r²SCAN+U run on Magnéli phase V8O15 finished: V/N = 10 Å3/atom [expt.: volume = 9.90 Å³/atom (diffraction)]
DFT (r2SCAN) run on monoclinic AlNbO4 finished: V/N = 12 Å3/atom
hybrid DFT (HSE06) run on B3 BeTe finished: V/N = 22 Å3/atom
r²SCAN+rVV10 run on Ba4HfAs4 in P42/nmc finished: V/N = 35 Å3/atom